According to DFT (PBEsol), N3NbTi2 (P-3m1) has an atomic volume of 10 Å³ per atom. According to GFN1-xTB (tight binding), ordered AlP0.6As0.4 (R3m) has an atomic volume of 21 Å³ per atom. At the PBE+D3(BJ) level, Bi3InS3Se3 (R3m) (-1% (001) biaxial strain) shows an atomic volume of 26 Å³ per atom. At the SevenNet-l3i5 (machine-learned potential) level, CuInTe2 (I-42d) (+0.75% biaxial strain in the (100) plane) shows an atomic volume of 31 Å³ per atom. Experimentally, unstrained CuInTe2 (I-42d) has a volume of 29.33 Å³/atom (diffraction).